Computed values

With HSE06, we obtain for V4Pt [R-3m, no. 166] a volume of 13 Å3/atom. Calculations on PbZnSSe [P3m1, no. 156] with PBEsol yield a volume of 25 Å3/atom. With PBEsol, we obtain for Ni8LiCu3 [P-3m1] a volume of 11 Å3/atom. Calculations on Cs2MnF5 [P4/mmm] with r2SCAN+rVV10 yield a volume of 21 Å3/atom. Calculations on WSeTe [C2/m, no. 12] (-3% biaxial strain in the (100) plane) with rVV10 yield a volume of 24 Å3/atom. Calculations on Zn2Y2Cu2As3P [Cm, no. 8] (+1% biaxial strain in the (001) plane) with r2SCAN yield a volume of 19 Å3/atom. Calculations on H2P2ZrO6 [P-3] with optPBE-vdW yield a volume of 13 Å3/atom. Experimentally, H2P2ZrO6 (P-3m1) has a volume of 12.89 Å³/atom (diffraction). Calculations on Mg3Pt2PdGa3 [P-62m, no. 189] with HSEsol yield a volume of 16 Å3/atom. With GAM, we obtain for Zr2ReRh [P4/mmm, no. 123] a volume of 18 Å3/atom. With HSE06, we obtain for Mg2Cd2STe3 [Cm, no. 8] a volume of 32 Å3/atom. Calculations on FeCo3Pt2 [P2/m] with r2SCAN yield a volume of 13 Å3/atom. Calculations on zinc-blende SiGe [F-43m] with r2SCAN yield a volume of 21 Å3/atom. Calculations on LiYPdSi [F-43m, no. 216] with MACE-MPA-0 (machine-learned potential) yield a volume of 17 Å3/atom. With PBEsol, we obtain for Ti4Pt4In2BiSb [I-4, no. 82] (+1.5% uniaxial strain along [110]) a volume of 20 Å3/atom. Calculations on SnGe2Si2 [Imm2, no. 44] with r2SCAN+SOC yield a volume of 24 Å3/atom. Calculations on tetragonal yttrium orthoniobate (+1.5% uniaxial strain along [001]) with MACE-MPA-0 (machine-learned potential) yield a volume of 13 Å3/atom. Experiment gives unstrained YNbO4 (C2/c) a volume of 12.22 Å³/atom (diffraction).